DFT results

crystal & space group & system & method & remark & average volume per atom [Å³/atom] & expt. \\
\hline
infinite-layer CaCoO$_{2}$ & P4/mmm & - & PW91+U & doubtful & 12 & - \\
Ti4CoNiCu2 & P4mm & +3.6% biaxial strain in the (110) plane & EAM (force field) & - & 15 & - \\
Ni4GeSi3 & Pm & +1.5% uniaxial strain along [001] & LDA & - & 12 & - \\
trigonal WSSe & P3m1 & - & PBE+D3(BJ) & - & 19 & - \\
monoclinic GeC$_{3}$O$_{8}$ & C2 & - & r2SCAN & - & 9 & - \\
tausonite (SrTiO$_{3}$) & - & -1% biaxial strain in the (001) plane & PET-OMAD-S (machine-learned potential) & - & 12 & unstrained SrTiO3 (Pm-3m): volume 11.91 Å³/atom (diffraction) \\
trigonal Ga$_{2}$BAs$_{3}$ & P3m1 & -1% biaxial strain in the (0001) plane & r2SCAN & - & 20 & - \\
marcasite-type RuAs2 & Pnnm & +0.5% uniaxial strain along [010] & SevenNet-0 (machine-learned potential) & - & 17 & unstrained RuAs2 (Pnnm): volume 16.61 Å³/atom (diffraction) \\
tetragonal NbRuNiSi$_{2}$ & I$\bar{4}$m2 & - & PBE & - & 14 & - \\
tetragonal Na$_{3}$ScF$_{2}$Cl$_{4}$ & I4/mmm & - & PET-MAD-S 1.6 (machine-learned potential) & - & 30 & - \\
monoclinic ZnAl$_{6}$SiN$_{8}$ & Pm & - & PET-OMat-S (machine-learned potential) & - & 11 & - \\
zinc-blende GaSb & F-43m & - & PET-OMAD-S (machine-learned potential) & - & 29 & - \\